DFT results

DFT (LDA) gives CCTO (CCTO) (under biaxial strain of +1.5% in the (111) plane) an electronic density of states near the Fermi level (within about 0.4 eV) of 0.361 states/eV per atom and a largest local spin magnetic moment μ_spin of 0.000 Bohr magnetons. When unstrained CaCu3Ti4O12 (perovskite-like, Im-3) is measured, the ordered moment is 1 μB (powder, for Cu, neutron diffraction).

PET-MAD-S 1.6 (machine-learned potential) gives ordered Ta0.25Nb0.75N [Cmmm, No. 65] a volume of 10.8 Å³/atom.

AM05 predicts that PbSiGe2 [P-4m2, No. 115] (+1% uniaxial deformation along [110], cell otherwise fixed) (remark: doubtful) has an electronic density of states near the Fermi level (within about 0.2 eV) of 0.097 states/eV per atom.

MACE-MPA-0 (machine-learned potential) predicts that AgInAsCl [R3m] has a formation energy from the elements of -0.38 eV/atom.

MACE-MPA-0 (machine-learned potential) gives NbTiSi4 [Amm2, No. 38] a volume of 14.6 Å³/atom.

DFT-PBEsol predicts that bcc iron [Im-3m, No. 229] has an electronic density of states near the Fermi level (within about 0.2 eV) of 0.954 states/eV per atom, a Fermi velocity averaged over the Fermi surface of 4.144 10⁵ m/s, a spin polarization P close to the Fermi level of 44.33 %, a polycrystalline shear modulus in the Voigt-Reuss-Hill approximation of 102.8 GPa, a Hill Young's modulus EH of 268.1 GPa and an elastic stiffness constant C11 of 327.1 GPa. As measured, it has a shear modulus of 81.6 GPa (293 K, soft), a Young's modulus of 211 GPa (electrolytic iron) and a C11 of 231.4 GPa (α, single crystal).

DFT-PBEsol predicts that hcp zinc ((11-20) biaxial strain, ε∥ = +2.25%, ε⊥ = 0) has an electronic density of states near the Fermi level (within about 0.2 eV) of 0.199 states/eV per atom, a Fermi velocity averaged over the Fermi surface of 13.69 10⁵ m/s, an energy relative to the unstrained structure of 7.758 meV atom⁻¹ and an average in-plane normal stress (+ tensile, − compressive) of 4.354 GPa.

MACE-MPA-0 (machine-learned potential) gives Ni3Pd [Fm-3m] (at 4 GPa) (remark: without LO-TO splitting) a highest phonon wavenumber at q = 0 (without LO–TO splitting) of 233 cm-1.

DFT-PBEsol predicts that cubic SrTiO3 [Pm-3m] has a calculated direct gap Eg,dir of 2.122 eV. Experimentally, it has a smallest direct gap of 3.75 eV (cubic perovskite).

DFT-PBE gives Sb2CoFeO6 [R3] (remark: doubtful: it includes the strain energy of another functional's geometry) a formation energy from the elements of -1.17 eV/atom.

DFT-PBEsol gives VN (vanadium mononitride) [P63/mmc, No. 194] a volume of 8.4 Å³/atom. Measurements on VN (Fm-3m) find a volume of 8.82 Å³/atom (293 K, diffraction).

GLLB-SC predicts that WMo3S3Te5 [Pm] (remark: doubtful) has an electron effective mass of 0.72 m_0.